First-principles data

W3S5Se (space group Cm) was studied in PBE+D3(BJ), where its cell volume per atom equals 18 A^3/atom.
Within DFT-PBE, NiCoV6 (space group Pm-3) (uniaxially strained by +1% along [001]) is found to have a D(E) averaged from about 0.2 eV below to about 0.2 eV above EF of 1.048 states/eV per atom.
A 2D sheet of Pb2SSe was studied in DFT (LDA), where its average nearest-neighbor distance equals 2.702 Å, its geometric thickness (center to center of the outermost atoms) equals 2.838 Å, its lattice parameter a equals 4.196 Å, its cell parameter along the b axis equals 8.387 Å and its average of the 3 shortest interatomic distances from the Pb site equals 2.849 Å.
24R-silicon carbide (at a pressure of 6 GPa) was studied in DFT (LDA), where its cell volume per atom equals 10 A^3/atom. Experiment gives SiC (24-layer polytype, R3m) at ambient pressure a volume of 10.37 Å³/atom (diffraction).
Cd5S3Se2 (space group Cm) was studied in PET-OMAD-S (machine-learned potential), where its cell volume per atom equals 26 A^3/atom.
hexagonal K3Bi (space group P63/mmc) was studied in DFT (r2SCAN), where its cell volume per atom equals 43 A^3/atom. As measured, it has a volume of 45.17 Å³/atom (diffraction).
rock-salt rubidium fluoride (biaxially strained by -2% in the (110) plane) was studied in DFT-PBE, where its calculated smallest valence-to-conduction band gap at the same k-point equals 5.637 eV. As measured, unstrained RbF (rock salt, Fm-3m) has a band gap of 10.3 eV (mostly low-temperature values).
Within DFT-PBEsol, InAgKCsCl6 (space group P4/nmm) is found to have a ρ of 3.675 g/cm^3, an average nearest-neighbor distance of 2.750 Å, a lattice parameter a of 7.299 Å and a unit cell dimension c of 10.30 Å.
ZnMnSe2 (space group P3m1) (-2.4% equibiaxial strain in (11-20), other strain components zero) was studied in AM05, where its calculated energy gap equals 0.2 eV.
Within GFN1-xTB (tight binding), Mo3TaS8 (space group P-6m2) (+4.5% equibiaxial strain in (0001), other strain components zero) (remark: doubtful: it relaxed to a cell whose proportions differ from the given one's by over 8%) is found to have a D(E) averaged from about 0.4 eV below to about 0.4 eV above EF of 0.250 states/eV per atom, an energy relative to the unstrained structure of 40.41 meV atom⁻¹ and a mean in-plane normal stress in the tension-positive convention of 7.436 GPa.
wurtzite cadmium(II) sulfide (space group P63mc) (uniaxially strained by -2% along [11-20]) was studied in HSE06@PBE, where its calculated smallest valence-to-conduction band gap at the same k-point equals 2.064 eV. In the lab, unstrained CdS (greenockite, P63mc) shows a band gap of 2.4 eV.
SnSi5C6 (space group Cm) (+2.4% equibiaxial strain in (001), other strain components zero) was studied in DFT (r2SCAN), where its hole effective mass (harmonic mean over directions) equals 0.526 m_e.
Sb2GaAs3 (space group I-4m2) was studied in DFT-PBEsol, where its ρ equals 5.337 g/cm^3, its average nearest-neighbor distance equals 2.604 Å, its lattice parameter a equals 3.984 Å, its unit cell dimension c equals 21.09 Å and its average of the 4 shortest interatomic distances from the Sb site equals 2.769 Å.
Within HSE06@PBE, BaZrO3 (space group I4/mcm) is found to have a calculated smallest valence-to-conduction band gap at the same k-point of 4.980 eV. In the lab, BaZrO3 (cubic perovskite, Pm-3m) shows a smallest direct gap of 4.86 eV (UV-visible transmittance).
Co3Pd2 (space group R-3m) (biaxially strained by +0.8% in the (001) plane) was studied in DFT (LDA), where its magnetization M equals 1.2 μB/atom.
Within DFT (r2SCAN), W3V2TiN6 (space group Imm2) (uniaxially strained by +1.5% along [001]) is found to have a D(E) averaged from about 0.4 eV below to about 0.4 eV above EF of 0.358 states/eV per atom, an energy relative to the unstrained structure of 3.889 meV atom⁻¹ and a longitudinal stress in uniaxial tension (+) or compression (−) of 8.827 GPa.
beta-tin silicon (uniaxially strained by -1.2% along [110]) was studied in GFN1-xTB (tight binding) (remark: without LO-TO splitting), where its ω_max(Γ) equals 305 1/cm. Experiment gives unstrained Si (Fd-3m) a highest zone-centre phonon of 520 cm⁻¹ (Raman scattering).
Within PET-MAD-S 1.6 (machine-learned potential), B2 ruthenium aluminide (space group Pm-3m) (+1.5% equibiaxial strain in (111), other strain components zero) (remark: without LO-TO splitting) is found to have an ω_max(Γ) of 315 1/cm.
BiBeLi (space group P4/nmm) was studied in WC, where its E_form equals 0.0 eV atom⁻¹.
Within hybrid DFT (HSE06), CdI2-type hafnium diselenide is found to have a calculated energy gap of 0.9 eV. Experiment gives HfSe2 (P-3m1) a band gap of 1.1 eV.
Within DFT (LDA), CuSbH4 (space group Cmmm) is found to have a total density of states (TDOS) at EF of 0.210 states/eV per atom.
ZnLa4As4O (space group P-43m) (biaxially strained by +3% in the (001) plane) was studied in DFT-PBEsol, where its cell volume per atom equals 25 A^3/atom.
Within WC, Al3GaN4 (space group Pmm2) is found to have a cell volume per atom of 10 A^3/atom.
Within DFT-PBEsol, NaZnF3 (space group Pnma) is found to have a cell volume per atom of 12 A^3/atom. In experiments on it, the volume is 11.72 Å³/atom (293 K, diffraction).